Simulation summary

Ca2LaP2 (space group #166) by r2SCAN+rVV10 => DOS near EF (about ±0.2 eV) 0.268 states/eV per atom
CuAlSe2 (space group Pm), at 0.5 GPa by HSE06+D3(BJ) => mean atomic volume 19.7 Å³/atom; vs experimental value: CuAlSe2 (I-42d) at ambient pressure: volume = 21.54 Å³/atom (diffraction)
Sc3ZnAl2 (space group P4/mmm), +3% biaxial strain in the (110) plane, other dimensions held by PBEsol => minimum optical phonon frequency ω_min at the Γ point (imaginary modes negative) 107.9 cm^-1
Co3InAl2 (space group #123) by r²SCAN => minimum optical phonon frequency ω_min at the Γ point (imaginary modes negative) 122.8 cm^-1